First-principles data

r2SCAN run on TiMoInC (P63mc) finished: crystal density = 7.669 g/cm³, average distance from each atom to its closest neighbor = 2.324 Å, a = 3.105 Å, cell length c = 14.03 Å, mean distance d_avg of the 3 nearest atoms from the Mo site = 2.128 Å
r2SCAN run on PdGeSi (I4mm) finished: crystal density = 7.270 g/cm³, average distance from each atom to its closest neighbor = 2.650 Å, a = 2.880 Å, cell length c = 11.40 Å, mean distance d_avg of the 14 nearest atoms from the Pd site = 2.922 Å
HSE06 run on NaTlTe2 (P-4m2) finished: crystal density = 5.046 g/cm³, average distance from each atom to its closest neighbor = 2.919 Å, a = 4.609 Å, cell length c = 7.475 Å, mean distance d_avg of the 4 nearest atoms from the Tl site = 2.868 Å
r2SCAN run on Ti2WNbC4 (P4mm) finished: crystal density = 8.335 g/cm³, average distance from each atom to its closest neighbor = 2.132 Å, a = 3.100 Å, cell length c = 8.718 Å, mean distance d_avg of the 6 nearest atoms from the W site = 2.189 Å
PBEsol run on C15 GdNi2 finished: crystal density = 10.30 g/cm³, average distance from each atom to its closest neighbor = 2.646 Å, a = 7.076 Å, mean distance d_avg of the 6 nearest atoms from the Ni site = 2.502 Å [observed: a = 7.2 Å (C15 Laves (MgCu2 type))]
PBEsol run on CdIn2GeSb2As2 (Fmm2) finished: crystal density = 5.665 g/cm³, average distance from each atom to its closest neighbor = 2.588 Å, a = 8.793 Å, cell length b = 8.812 Å, cell length c = 12.23 Å, average distance d_avg from As to the 4 nearest atoms = 2.621 Å
r2SCAN run on AlGa2 (Fd-3m) finished: crystal density = 5.160 g/cm³, average distance from each atom to its closest neighbor = 2.819 Å, a = 7.539 Å, mean distance d_avg of the 16 nearest atoms from the Al site = 3.160 Å
r2SCAN run on Ge2SnN4 (R3m) finished: crystal density = 6.882 g/cm³, average distance from each atom to its closest neighbor = 1.979 Å, a = 5.998 Å, cell length c = 14.87 Å, mean radius of the first coordination shell around the tin site = 2.087 Å
r2SCAN run on BeCuSb (R-3m) finished: crystal density = 6.199 g/cm³, average distance from each atom to its closest neighbor = 2.389 Å, a = 3.956 Å, cell length c = 23.04 Å, mean distance d_avg of the 8 nearest atoms from the Sb site = 2.855 Å
HSE06 run on In2GeS (I-42d) finished: crystal density = 4.979 g/cm³, average distance from each atom to its closest neighbor = 2.614 Å, a = 6.017 Å, cell length c = 12.32 Å, average distance d_avg from S to the 4 nearest atoms = 2.652 Å
r2SCAN run on Rb3K3OTe2 (Fmm2) finished: crystal density = 3.316 g/cm³, average distance from each atom to its closest neighbor = 2.838 Å, a = 10.74 Å, cell length b = 11.04 Å, cell length c = 10.89 Å, avg. NN distance (Rb) = 2.619 Å
PBEsol run on VWO2 (R-3m) finished: crystal density = 10.61 g/cm³, average distance from each atom to its closest neighbor = 2.009 Å, a = 2.709 Å, cell length c = 19.71 Å, mean distance d_avg of the 2 nearest atoms from the W site = 2.045 Å
r2SCAN run on Zr4Ta3TiGe4 (I-42m) finished: crystal density = 9.321 g/cm³, average distance from each atom to its closest neighbor = 2.755 Å, a = 5.434 Å, cell length c = 15.04 Å, mean distance d_avg of the 8 nearest atoms from the Ta site = 2.733 Å
r2SCAN run on InGa4N2As3 (R3m) finished: crystal density = 5.691 g/cm³, average distance from each atom to its closest neighbor = 2.175 Å, a = 3.760 Å, cell length c = 46.22 Å, mean distance d_avg of the 4 nearest atoms from the N site = 2.169 Å
PBEsol run on Pd3InSnSe2 (R-3m) finished: crystal density = 8.747 g/cm³, average distance from each atom to its closest neighbor = 2.573 Å, a = 5.742 Å, cell length c = 14.18 Å, mean distance d_avg of the 2 nearest atoms from the Pd site = 2.451 Å
r2SCAN run on HfNbCu2Si4 (P4mm) finished: crystal density = 7.313 g/cm³, average distance from each atom to its closest neighbor = 2.505 Å, a = 3.613 Å, cell length c = 8.886 Å, mean distance d_avg of the 12 nearest atoms from the Hf site = 2.826 Å
r2SCAN run on TiTaMoAl (Cmm2) finished: crystal density = 8.920 g/cm³, average distance from each atom to its closest neighbor = 2.750 Å, average distance d_avg from Ta to the 14 nearest atoms = 2.962 Å
r2SCAN run on MgLuNO (Pmma) finished: crystal density = 7.013 g/cm³, average distance from each atom to its closest neighbor = 2.074 Å, a = 4.614 Å, cell length b = 3.828 Å, cell length c = 6.148 Å, mean distance d_avg of the 4 nearest atoms from the Lu site = 2.212 Å
HSE06 run on Zn5OSe4 (I-4m2) finished: crystal density = 5.380 g/cm³, average distance from each atom to its closest neighbor = 2.341 Å, a = 3.904 Å, cell length c = 26.69 Å, mean radius of the first coordination shell around the zinc site = 2.360 Å
r2SCAN run on Ti3Mo4 (R3m) finished: crystal density = 7.909 g/cm³, average distance from each atom to its closest neighbor = 2.627 Å, a = 4.496 Å, cell length c = 18.97 Å, mean radius of the first coordination shell around the titanium site = 2.885 Å
PBEsol run on Sc2RuPd (P4/mmm) finished: crystal density = 7.460 g/cm³, average distance from each atom to its closest neighbor = 2.760 Å, a = 3.225 Å, cell length c = 6.365 Å, mean distance d_avg of the 8 nearest atoms from the Pd site = 2.824 Å
HSE06 run on ScLu2AlO6 (C2/m) finished: crystal density = 7.763 g/cm³, average distance from each atom to its closest neighbor = 1.975 Å, a = 9.278 Å, cell length b = 5.366 Å, cell length c = 5.309 Å, interaxial angle β in the conventional cell = 123.1 degrees
r2SCAN run on GeO2 (Pa-3) finished: crystal density = 6.690 g/cm³, average distance from each atom to its closest neighbor = 1.921 Å, a = 4.701 Å, mean distance d_avg of the 6 nearest atoms from the Ge site = 1.921 Å [observed: GeO2 (phase not stated): density 4.228 g/cm³ (298 K)]
r2SCAN run on Ta2AlB (P63/mmc) finished: crystal density = 11.05 g/cm³, average distance from each atom to its closest neighbor = 2.381 Å, a = 3.161 Å, cell length c = 13.88 Å, mean distance d_avg of the 12 nearest atoms from the Al site = 3.013 Å
r2SCAN run on PtRh (P-6m2) finished: crystal density = 16.94 g/cm³, average distance from each atom to its closest neighbor = 2.722 Å, a = 2.722 Å, cell length c = 4.552 Å, mean distance d_avg of the 12 nearest atoms from the Pt site = 2.744 Å
r2SCAN run on ordered CdS0.75Te0.125Se0.125 (Pm) finished: crystal density = 5.010 g/cm³, average distance from each atom to its closest neighbor = 2.568 Å, a = 6.907 Å, cell length b = 8.484 Å, cell length c = 7.343 Å, interaxial angle β in the conventional cell = 90.04 degrees
r2SCAN run on Al3PSb2 (P3m1) finished: crystal density = 3.740 g/cm³, average distance from each atom to its closest neighbor = 2.519 Å, a = 4.201 Å, cell length c = 10.33 Å, mean distance d_avg of the 4 nearest atoms from the Al site = 2.579 Å
r2SCAN run on TiRuNiAl (P4mm) finished: crystal density = 7.320 g/cm³, average distance from each atom to its closest neighbor = 2.567 Å, a = 3.049 Å, cell length c = 5.724 Å, mean distance d_avg of the 14 nearest atoms from the Ti site = 2.761 Å
r2SCAN run on NaScS2 (R-3m) finished: crystal density = 2.733 g/cm³, average distance from each atom to its closest neighbor = 2.662 Å, a = 3.760 Å, cell length c = 19.65 Å, mean distance d_avg of the 6 nearest atoms from the Sc site = 2.600 Å [observed: a = 3.751 Å (powder diffraction)]
r2SCAN+rVV10 run on ordered Hf0.2Ti0.8Se2 (P-3m1) finished: crystal density = 5.659 g/cm³, average distance from each atom to its closest neighbor = 2.575 Å, a = 3.589 Å, cell length c = 30.50 Å, mean distance d_avg of the 6 nearest atoms from the Ti site = 2.561 Å
r2SCAN run on NiIn4 (Pm-3m) finished: crystal density = 7.059 g/cm³, average distance from each atom to its closest neighbor = 2.684 Å, a = 4.958 Å, mean distance d_avg of the 6 nearest atoms from the Ni site = 2.479 Å
r2SCAN run on SnHfO3 (R3m) finished: crystal density = 7.975 g/cm³, average distance from each atom to its closest neighbor = 2.058 Å, a = 5.868 Å, cell length c = 7.231 Å, mean distance d_avg of the 3 nearest atoms from the Sn site = 2.212 Å